{"formula": "LaAc₃Fe₄O₁₂", "sg": "Pm, no. 6", "xc": "PBE+U", "crystallographic density Dx [g/cm³]": 7.94}
{"formula": "Os₃Ir₂Cu₃", "sg": "P6̄m2, no. 187", "xc": "r2SCAN", "decomposition energy ΔEd (compound minus competing phases) [meV per atom]": 74, "E_coh [eV/atom]": 6.22, "DOS at EF [per eV per atom]": 0.69}
{"formula": "NiAs-type MnSe", "sg": "P63/mmc", "xc": "spin-polarised G0W0@HSE06 (with PBE+U's spin-orbit coupling added)", "CBM spin splitting (G0W0+SOC, HSE06 starting point) [eV]": 0.00, "SOC-corrected G₀W₀ bandgap (HSE06 starting point) [eV]": 2.57, "energy of the lowest unoccupied d state above the CBM (G0W0 on HSE06, with SOC) [eV]": 0.00}
{"formula": "Fe2GaMoO6", "sg": "R3", "xc": "r2SCAN+U", "net spin moment [μB/atom]": 0.30}
{"formula": "Hf₃GeO₈", "sg": "I4̄2m, no. 121", "xc": "r2SCAN", "heat of formation [eV/atom]": -3.30}
{"formula": "Cs2FeScO4", "sg": "Pc", "xc": "r2SCAN+U", "largest local moment [μ_B]": 3.78, "μ0M [T]": 0.00, "magnetic energy difference ΔE = E_other − EFM (lowest-energy other order) [meV per magnetic atom]": -3}
{"formula": "Na₄LiB₃O₆", "sg": "Im3̄m, no. 229", "xc": "PBE", "crystallographic density Dx [g/cm³]": 2.00, "decomposition energy ΔEd (compound minus competing phases) [meV per atom]": 289, "E_coh [eV/atom]": 4.83, "DOS at EF [per eV per atom]": 0.07}
{"formula": "NaGaSe₂", "sg": "I4̄2d, no. 122", "xc": "PBE", "computed direct band gap [eV]": 1.75}
{"formula": "CdAuF₇", "sg": "P1̄, no. 2", "xc": "r2SCAN", "volume per atom [Å³/atom]": 12.9}
{"formula": "GaAsO₄", "sg": "C2/m, no. 12", "xc": "r2SCAN+U", "volume per atom [Å³/atom]": 11.1, "experiment": "GaAsO4 (P3121): volume 13.61 Å³/atom (173 K, diffraction)"}
{"formula": "LuBiTe2S", "sg": "Pnma", "xc": "r2SCAN+D4", "crystallographic density Dx [g/cm³]": 7.63, "decomposition energy ΔEd (compound minus competing phases) [meV per atom]": 87}
{"formula": "Zr₂VFe₃", "sg": "P6₃/mmc, no. 194", "xc": "r2SCAN", "volume per atom [Å³/atom]": 15.4}
{"formula": "TaNiPt", "sg": "P21/m", "xc": "r2SCAN", "volume per atom [Å³/atom]": 14.7}
{"formula": "CoICl", "sg": "Pna21", "xc": "r2SCAN+rVV10", "volume per atom [Å³/atom]": 29.9}
{"formula": "BaSb₂O₄", "sg": "C2/c, no. 15", "xc": "r2SCAN", "crystallographic density Dx [g/cm³]": 5.66, "decomposition energy ΔEd (compound minus competing phases) [meV per atom]": 62, "E_coh [eV/atom]": 4.56}
{"formula": "HfV2S4", "sg": "P21212", "xc": "r2SCAN", "computed direct band gap [eV]": 0.97}
{"formula": "Rb₄Cu₂Sb₃Te₈", "sg": "P3̄m1, no. 164", "xc": "r2SCAN", "heat of formation [eV/atom]": -0.55}
{"formula": "CsAu5Se3", "sg": "P-3m1", "xc": "PBE", "volume per atom [Å³/atom]": 35.5}
{"formula": "Ti₂NiOs", "sg": "Fm3̄m, no. 225", "xc": "r2SCAN", "crystallographic density Dx [g/cm³]": 10.13, "decomposition energy ΔEd (compound minus competing phases) [meV per atom]": 33, "E_coh [eV/atom]": 6.11, "DOS at EF [per eV per atom]": 0.40}
{"formula": "pyr-FeF₃", "xc": "PBE", "net spin moment [μB/atom]": 0.00}
{"formula": "ZrBe2H2", "sg": "P-3m1", "xc": "PBE", "crystallographic density Dx [g/cm³]": 4.39, "decomposition energy ΔEd (compound minus competing phases) [meV per atom]": 84, "E_coh [eV/atom]": 3.93, "DOS at EF [per eV per atom]": 0.04}
{"formula": "CoMoBr₆", "sg": "P1, no. 1", "xc": "r2SCAN+U+rVV10", "remark": "the magnetic order is undecided", "largest local moment [μ_B]": 2.64, "μ0M [T]": 0.05, "magnetic energy difference ΔE = E_other − EFM (lowest-energy other order) [meV per magnetic atom]": -6}
{"formula": "Rb₃LaF₆", "sg": "R3, no. 146", "xc": "r2SCAN", "net spin moment [μB/atom]": 0.00}
{"formula": "BiNiO₃", "sg": "R3c, no. 161", "xc": "r2SCAN+U+rVV10", "largest local moment [μ_B]": 1.42, "μ0M [T]": 0.20, "modulus of the electron spin polarization P(EF) [%]": 99, "magnetic energy difference ΔE = E_other − EFM (lowest-energy other order) [meV per magnetic atom]": 33, "experiment": "BiNiO3 (P-1): ordered moment 1.76 μB (for Ni, 5 K, neutron powder diffraction)"}
{"formula": "O3-NaScO₂", "xc": "PBE", "bulk elastic modulus [GPa]": 104}
{"formula": "Ti₂CO", "sg": "C2/m, no. 12", "xc": "r2SCAN", "heat of formation [eV/atom]": -1.94}
{"formula": "GdPd2Sn", "sg": "Fm-3m", "xc": "PBE", "crystallographic density Dx [g/cm³]": 10.12, "decomposition energy ΔEd (compound minus competing phases) [meV per atom]": 29, "E_coh [eV/atom]": 4.39, "DOS at EF [per eV per atom]": 0.56}
{"formula": "MgTi₂Se₄", "sg": "Fd3̄m, no. 227", "case": "double counting: fixed, kelvin: 600", "xc": "PBEsol+DMFT at 600 K with a fixed double counting, paramagnetic", "paramagnetic DMFT band gap [eV]": 0.0, "ratio of the DMFT effective mass to the band mass": 2.3, "Sommerfeld parameter γ per f.u. in dynamical mean-field theory (DMFT) [mJ/(mol K²)]": 61.0, "max. long-lived local moment mz (DMFT, PM phase) [μ_B]": 0.8, "largest single-axis instantaneous local moment from dynamical mean-field theory [μ_B]": 1.57}
{"formula": "TiFeCoSi", "sg": "P4/nmm, no. 129", "case": "double counting: fixed, kelvin: 600", "xc": "PBEsol+DMFT at 600 K with a fixed double counting", "minimum of the magnetic-ion character at the VBM and at the CBM (DMFT, 0 if gapless or if the gap is set by a wide band) [%]": 0.0}
{"formula": "AuCd", "sg": "Fm3̄m, no. 225", "xc": "r2SCAN", "volume per atom [Å³/atom]": 21.8, "experiment": "AuCd (Pm-3m): volume 18.30 Å³/atom (diffraction)"}
{"formula": "BaSiF₆", "sg": "Fm3̄m, no. 225", "xc": "PBE0", "volume per atom [Å³/atom]": 19.7, "experiment": "BaSiF6 (R-3m): volume 13.08 Å³/atom (diffraction)"}
{"formula": "CsNiZnP₄", "sg": "I4̄m2, no. 119", "xc": "r2SCAN", "heat of formation [eV/atom]": -0.37}